formula, symmetry, system, functional, result, measured
ordered PbSn₃Se₃.₅S₀.₅, #8, -, rev-vdW-DF2, computed smallest direct gap 0.572 eV, -
tin(II) bromide, #62, -3% strain applied along the [001] axis, evGW@r2SCAN, computed smallest direct gap 3.865 eV, "unstrained SnBr2 (Pnma): band gap 3.5 eV (single crystal, 300 K, optical absorption)"
AuCsS₂O₈, #2, same cell size and shape as RbAuS₂O₈, evGW0@PBEsol, computed smallest direct gap 5.231 eV, -
TlNbF8, Amm2, -, GW (G0W0 from HSE06), computed smallest direct gap 5.861 eV, -
PtSnHfSe₆, #146, at a pressure of 1 GPa, HSE06+D3, computed smallest direct gap 1.856 eV, -
ordered Mg₀.₅Cd₀.₅O, #59, -, HSE06, computed smallest direct gap 3.102 eV, -
C₄H₅N₃O₂, #1, at a pressure of 6 GPa, LDA, computed smallest direct gap 1.931 eV, -
cinnabar-type mercury selenide, -, +2.4% shear deformation between [112̄0] and [11̄00], DD-r2SCANH, computed smallest direct gap 1.473 eV; median energy of the optical transitions 4.214 eV, unstrained HgSe (F-43m): band gap 0.0 eV (zero-gap material)
Rb2Pt3S4, Fmmm, -2% biaxial strain in the (001) plane, HSE06@PBE, computed smallest direct gap 2.493 eV, -
ordered InSb₀.₆As₀.₄, #5, -, HSE06, computed smallest direct gap 0.262 eV, "InSb0.6As0.4 (alloy, F-43m): optical gap 0.1 eV (298 K, approximate composition of gap minimum; may be raised by Moss-Burstein shift, optical absorption)"
Ca2TiSnPN3, Pm, -2.4% biaxial strain in the (001) plane, HSE06, "computed smallest direct gap 0.776 eV; energy relative to the unstrained cell 12.71 meV/atom; mean in-plane stress, positive in tension -5.756 GPa", -
NaLi2Rh3S6, R-3, -, optB88-vdW, computed smallest direct gap 1.048 eV, -